Formula  Space group  System  Method  Remark  Result  experiment
diamond-cubic germanium  Fd-3m  (001) surface plane, 14.4 Å film, hydrogen-capped  PBEsol  -  calculated bandgap energy 0.5 eV  -
TaWMoN3  R3  under +0.75% of biaxial strain in the (0001) plane  PBE  -  DOS near EF (about ±0.4 eV) 0.507 states/eV per atom  -
RuNiAl2  P4/mmm  -  PBEsol  -  second-order elastic constant C13 126.3 GPa; second-order elastic constant C33 336.3 GPa; second-order elastic constant C44 116.5 GPa  -
Sc6In2CN  Fm-3m  -  PBEsol  -  mean atomic volume 18 Å^3/atom  -
zircon-type lutetium phosphate  I41/amd  (110) surface plane, 7.2 Å film  r2SCAN  -  electron affinity (EA) 2.6 eV  -
lithium copper silver sulfide Li2CuAgS2  P-4m2  -  r2SCAN  -  calculated bandgap energy 0.6 eV  -
ordered Hf0.2Zr0.8  P-6m2  substitutional Y impurity at the Hf site, 16.7% Y  r2SCAN  -  DOS near EF (about ±0.4 eV) 0.942 states/eV per atom  -
ordered Zr0.5Ti0.5O2  Pc  -  HSE06  -  calculated minimum direct band gap 4.653 eV  Zr0.5Ti0.5O2 (alloy, Pbcn): band gap = 3.65 eV (diffuse reflectance at room temperature)
baddeleyite-type TaNO  -  substitutional F impurity at the O site, 1 in 8  PBE  -  substitutional energy 0.6 eV  -
InAlSe2Te  Cm  sheet, 2 layers  PBEsol+D3  -  calculated bandgap energy 0.0 eV  -
MoGeSi  Pmn21  (100) surface plane, 3.4 Å film  r2SCAN  doubtful: it includes the strain energy of another functional's geometry  E_surf 2.0 J m-2  -
zinc aluminum indium selenide ZnAlInSe4  I-4  -  PBE  -  Debye temperature derived from elastic moduli 228.5 K  -